First-principles data

Within HSE06, Na substituting for Sn in Sr2SnO4 (P42/ncm) (1 in 4) is found to have a computed widest gap in the density of states around EF of 2.329 eV, a computed electronic gap between occupied and empty levels of 0.435 eV, a net magnetic moment of the simulation cell (spin only) of 3 Bohr magnetons and a maximum local spin moment of 0.702 Bohr magnetons. In experiments on undoped Sr2SnO4 (Cmce), the optical gap is 4.6 eV (roughly, at an unstated temperature, by optical absorption). Cl incorporated on the O sublattice (ClO) (5-fold site) in Sr2ScNbO6 (C2/m, No. 12) (sublattice concentration 1/24) was studied in TM, where its computed widest gap in the density of states around EF equals 3.071 eV and its computed electronic gap between occupied and empty levels equals 0.000 eV. A neutral S vacancy (VS) (3-fold site) in Bi4As2S3 (P-3m1, No. 164) (simulation box of 36 atoms) was studied in HSE06+D3(BJ), where its computed widest gap in the density of states around EF equals 0.428 eV and its computed electronic gap between occupied and empty levels equals 0.290 eV. Within HSE06, N substituting for C (next to 3 Si) in SnSi6C7 (R3) (7.14% N) is found to have a computed widest gap in the density of states around EF of 2.293 eV and a computed electronic gap between occupied and empty levels of 0.000 eV. Rh at a substitutional site (RhSi) in hexagonal diamond silicon (P63/mmc, No. 194) (sublattice concentration 1/36) was studied in HSE06, where its computed widest gap in the density of states around EF equals 0.470 eV and its computed electronic gap between occupied and empty levels equals 0.000 eV. Measurements on undoped Si (4-layer polytype, P63/mmc) find a band gap of 1.2 eV (optical transmission). CsBrF6 (R-3m) was studied in HSE06, where its computed widest gap in the density of states around EF equals 5.000 eV and its computed electronic gap between occupied and empty levels equals 5.000 eV. ordered AlP0.2Sb0.8 (R3m, No. 160) was studied in LDA, where its computed widest gap in the density of states around EF equals 0.244 eV and its computed electronic gap between occupied and empty levels equals 0.244 eV. Within r2SCAN+D3(BJ)-ATM+SOC, HfZr3S8 (P2/m) is found to have a computed widest gap in the density of states around EF of 1.190 eV and a computed electronic gap between occupied and empty levels of 1.190 eV. Si substituting for Ge in thortveitite-type In2Ge2O7 (C2/m) (25% Si) was studied in mTASK, where its computed widest gap in the density of states around EF equals 4.197 eV and its computed electronic gap between occupied and empty levels equals 4.197 eV. Experimentally, undoped In2Ge2O7 (C2/m) has a band gap of 4.43 eV. A neutral Zn-on-Si antisite (ZnSi) in Cu2ZnSiSe3Te (Cm, No. 8) (simulation box of 32 atoms) was studied in PBEsol, where its computed widest gap in the density of states around EF equals 0.230 eV and its computed electronic gap between occupied and empty levels equals 0.000 eV. Within DD-r2SCANH, Ti incorporated on the Zr sublattice (TiZr) in ZrRuI6 (P31m, No. 157) (sublattice concentration 1/6) is found to have a computed widest gap in the density of states around EF of 2.337 eV and a computed electronic gap between occupied and empty levels of 2.337 eV. Tl substituting for K in KH4F5 (C2/c) (1 in 4) was studied in r2SCAN, where its computed widest gap in the density of states around EF equals 6.638 eV and its computed electronic gap between occupied and empty levels equals 6.638 eV. Within LDA, Hf incorporated on the Mg sublattice (HfMg) in wurtz-stannite MgCu2SiS4 (sublattice concentration 1/4) is found to have a computed widest gap in the density of states around EF of 1.595 eV and a computed electronic gap between occupied and empty levels of 0.205 eV. In the lab, undoped MgCu2SiS4 (Pmn21) shows a band gap of 3.2 eV (powder, UV/Vis/NIR diffuse reflectance). Within r2SCAN-L, TiSn3S6Se2 (P-3m1, No. 164) is found to have a computed widest gap in the density of states around EF of 0.562 eV and a computed electronic gap between occupied and empty levels of 0.562 eV. Cu incorporated on the Cd sublattice (CuCd) (site 2 of 6) in ordered CdS0.875Se0.125 (Pmm2, No. 25) (sublattice concentration 1/16) was studied in HSE12 (remark: doubtful: the run may have ended in a false, metastable or unconverged electronic or spin state), where its computed widest gap in the density of states around EF equals 1.689 eV and its computed electronic gap between occupied and empty levels equals 0.000 eV. Within r2SCAN+D3(BJ), Zn incorporated on the Hf sublattice (ZnHf) in HfS3 (hafnium trisulfide) (P21/m, No. 11) (sublattice concentration 1/12) is found to have a computed widest gap in the density of states around EF of 0.940 eV and a computed electronic gap between occupied and empty levels of 0.198 eV. In the lab, undoped HfS3 (ZrSe3 type, P21/m) shows an optical gap of 2.8 eV (optical absorption). Within GW (G₀W₀@PBE), a neutral Cd-on-Mg antisite (CdMg) (site 2 of 2) in Mg2CdZn5O8 (P3m1, No. 156) (simulation box of 48 atoms) is found to have a computed widest gap in the density of states around EF of 1.377 eV and a computed electronic gap between occupied and empty levels of 1.377 eV. Within DD-RSH-CAM, Bi substituting for P in chalcopyrite ZnSnP2 (I-42d) (6.25% Bi) is found to have a computed widest gap in the density of states around EF of 1.097 eV and a computed electronic gap between occupied and empty levels of 1.097 eV. As measured, undoped ZnSnP2 (I-42d) has a band gap of 1.66 eV. Within HSE06, a neutral Ge vacancy (VGe) (4-fold site) in Zr2Ge3SiN8 (Imm2, No. 44) (simulation box of 28 atoms) (remark: doubtful: the cell, or its vacuum, may be too small for this result) is found to have a computed widest gap in the density of states around EF of 1.413 eV and a computed electronic gap between occupied and empty levels of 0.000 eV. Within HSE06, a neutral O vacancy (VO) (site 1 of 2) in CdO (cadmium oxide) (Pmmn, No. 59) (simulation box of 24 atoms) is found to have a computed widest gap in the density of states around EF of 0.969 eV and a computed electronic gap between occupied and empty levels of 0.969 eV. As measured, undoped CdO (Fm-3m) has an optical gap of 2.1 eV (mostly optical values, may exceed electronic gap). Within HISS, Hf2MoO6 (P-1, No. 2) (remark: doubtful) is found to have a computed widest gap in the density of states around EF of 3.002 eV. In4GaAl2As7 (Cm, No. 8) was studied in HSE06, where its computed widest gap in the density of states around EF equals 1.056 eV and its computed electronic gap between occupied and empty levels equals 1.056 eV. S incorporated on the O sublattice (SO) (next to 1 Nb) in ZrNbO4F (P2221, No. 17) (sublattice concentration 1/16) was studied in DD-PBE0, where its computed widest gap in the density of states around EF equals 3.819 eV and its computed electronic gap between occupied and empty levels equals 3.819 eV. F substituting for O (next to 3 Ca and 3 Cd) in Ca2CdO3 (P-3m1) (1 in 12) was studied in HSE06, where its computed widest gap in the density of states around EF equals 3.047 eV and its computed electronic gap between occupied and empty levels equals 0.000 eV. Within HSE06, Cl incorporated on the O sublattice (ClO) (site 3 of 4) in ordered Sn0.25Ge0.75O2 (P2/m, No. 10) (sublattice concentration 1/32) is found to have a computed widest gap in the density of states around EF of 2.643 eV and a computed electronic gap between occupied and empty levels of 0.000 eV. The neutral Mg self-interstitial (Mg_i) in MgFe2P2O8 (P1, No. 1) (simulation box of 26 atoms) was studied in PBEsol, where its computed widest gap in the density of states around EF equals 0.310 eV and its computed electronic gap between occupied and empty levels equals 0.042 eV. Mn incorporated on the Cu sublattice (MnCu) in stannite Cu2HgGeS4 (I-42m, No. 121) (sublattice concentration 1/8) was studied in r2SCAN0 (remark: doubtful: the moment doesn't fit the electron count, so bands are partly filled on this k-mesh), where its computed widest gap in the density of states around EF equals 1.243 eV, its computed electronic gap between occupied and empty levels equals 0.000 eV, its net magnetic moment of the simulation cell (spin only) equals 5 Bohr magnetons and its maximum local spin moment equals 4.473 Bohr magnetons. Experiment gives undoped Cu2HgGeS4 (high-temperature orthorhombic, Pmn21) a band gap of 1.6 eV. Ga2Se2Te (I41md) was studied in DSH, where its computed widest gap in the density of states around EF equals 3.061 eV and its computed electronic gap between occupied and empty levels equals 3.061 eV. K2SrZn2S4 (C2/m, No. 12) was studied in r2SCAN+D3(BJ), where its computed widest gap in the density of states around EF equals 2.625 eV and its computed electronic gap between occupied and empty levels equals 2.625 eV. A neutral O vacancy (VO) (next to 2 Ti) in Ba3Ti2SnO9 (Cmm2, No. 35) (simulation box of 30 atoms) was studied in r2SCAN+D3(BJ), where its computed widest gap in the density of states around EF equals 2.119 eV and its computed electronic gap between occupied and empty levels equals 0.000 eV. Within r2SCAN, Hg incorporated on the Ag sublattice (HgAg) in LiAgAl2Se4 (I-42m, No. 121) (sublattice concentration 1/5) is found to have a computed widest gap in the density of states around EF of 1.632 eV. Within PBEsol, Sc2S3 (scandium(III) sulfide) (P-1, No. 2) is found to have a computed widest gap in the density of states around EF of 1.058 eV and a computed electronic gap between occupied and empty levels of 1.058 eV. In experiments on Sc2S3 (Fddd), the band gap is 2.8 eV.